DFT results

Crystal, Symmetry, measured, Functional, Remark, Computed band gap [eV]
Mg3Al6Mo4Se6S14, #143, -, DFT-HSE06, -, 0.6
La3ZnAlSeS6, P63, -, DFT-HSE06, -, 3.1
La2O2Te (lanthanum oxytelluride), #139, -, DD-r2SCANH with spin-orbit coupling, -, 3.1
Ga5O6N, #12, -, DFT-HSE06, -, 3.7
Na2ZnCoO4, #13, -, DFT-HSE06, -, 2.6
Cu2V4O11, #12, -, DFT-HSE06, -, 1.3
murashkoite (iron(III) phosphide), -, -, DFT-HSE06, -, 0.0
TaO2F, R32, "TaO2F (perovskite-type with empty A site, Pm-3m): band gap = 4.1 eV (powder, diffuse reflectance)", DFT-HSE06, -, 4.8
KLiSiAs2, #70, -, DFT-HSE06, -, 1.7
Ho2Ge2O7, Fd-3m, -, DFT-HSE06, 4f levels left out, 5.3
Y2TeO6, #150, -, DFT-HSE06, -, 5.3
NbNiTe2, #53, -, DFT-HSE06, -, 0.0
Zn3Al14O24, #119, -, DFT-HSE06, -, 5.2
AlSi29C29N, Cm, -, DFT-HSE06, -, 3.0
Tb3H5Se2, #194, -, DFT-r2SCAN, 4f levels left out, 1.4
Ag3Al2V3O12, #230, -, DFT-r2SCAN, -, 2.2
BaSi2Te5, #227, -, DFT-HSE06, -, 1.6
Al4Si12C15, #217, -, DFT-HSE06, -, 0.7
CdSn3O7, P-1, -, DFT-HSE06, -, 2.5
TiCr2, #129, -, DFT-r2SCAN, -, 0.0
Sr2MgN2, I4/m, -, DFT-HSE06, -, 0.1
anti-K2NiF4-type Sr4Sb2O, -, -, DFT-HSE06, -, 1.6
KMnSe2, #122, -, DFT-r2SCAN, -, 0.0
MgZrCl6, #163, -, DFT-HSE06, -, 4.9
Mg2Pt4Si, #123, -, DFT-r2SCAN, -, 0.0
NaPaO3, #62, -, DFT-HSE06, -, 5.1
RbTlTi2O5, P21/c, -, DFT-HSE06, -, 4.5
LiCaYMg3N4, Pc, -, DFT-HSE06, -, 3.4
Ag2CdGeO4, I-42m, -, DFT-r2SCAN, -, 0.2
BaAgSb, #194, -, HSEsol, -, 0.4
TlFe7Sc15GeS32, #8, -, DFT-HSE06, -, 1.0
Na26Li2Mg24RhBi25, #75, -, DFT-HSE06, -, 0.0